Simulation summary

* dibarium diphosphate (Ba₂P₂O₇) in #12: HSE06 calculated band gap 6.50 eV
* manganese silicide (Mn₂₃Si₆) in #225, at a pressure of 1.5 GPa: PBEsol lattice constant a 10.95 Å, density 7.248 g/cm³, mean distance to the nearest neighbour 2.255 Å, mean distance from the Si site to its 8 nearest neighbours 2.271 Å
* titanium indium aluminum oxide (TiIn₂AlO₆) in #146, (0001) biaxial strain, ε = +2%: PBEsol net moment 0.06 μB/atom
* zinc silicon nitride (ZnSiN₂) in #160: PET-MAD-S 1.6 (machine-learned potential) volume 10.4 Å³/atom
* cobalt silver sulfide (Co₂AgS₄) in #227: r²SCAN volume 16.3 Å³/atom
* Fe-Ni-Zn compound FeNi₄Zn₃ in #123, (001) biaxial strain, ε = -1%: BEEF-vdW net moment 0.43 μB/atom
* Ga2S3 in I41md, -1% uniaxial strain along [001]: mTASK hole mass (harmonic mean over directions) 0.775 m_e
* Hf₃S₅Te in #156: HSE06+D3(BJ) density of states within about 0.2 eV of the Fermi level 0.147 states/eV per atom
* Ta-Nb-Ir-Ga compound Ta₂NbIr₃Ga₃ in #38: PET-MAD-S 1.6 (machine-learned potential) energy of formation -0.60 eV/atom
* C₂₈H₂₆N₄S₄ in #2, at a pressure of 4.5 GPa: LDA volume 7.9 Å³/atom; vs observed: C28H26N4S4 (P-1) at ambient pressure: volume = 10.55 Å³/atom (133 K, diffraction)
* InAl₂GaAs₂Sb₂ in #8: SCAN+rVV10 median energy of the optical transitions 3.761 eV
* sodium strontium arsenide (Na₄SrAs₂) in #166: HSE06 calculated smallest direct gap 1.113 eV
* Pb₄ZnSe₂Te₃ in #107: r²SCAN+rVV10 volume 30.2 Å³/atom
* Cd₂PbSiP₄ in #121: r²SCAN density 5.054 g/cm³, mean distance to the nearest neighbour 2.383 Å, lattice constant a 5.702 Å, lattice constant c 11.80 Å, mean distance from the P site to its 4 nearest neighbours 2.507 Å
* tetradymite (Bi2Te2S) in R-3m: HSE06+D3 calculated smallest direct gap 0.709 eV; vs observed: band gap = 0.22 eV (polycrystal, from the Seebeck coefficient against temperature)
* ordered Hf₀.₂₅Ti₀.₇₅O₂ in #8, (001) biaxial strain, ε = -2%: PET-OMat-S (machine-learned potential) energy relative to the unstrained cell 7.511 meV/atom, mean in-plane stress, positive in tension -4.861 GPa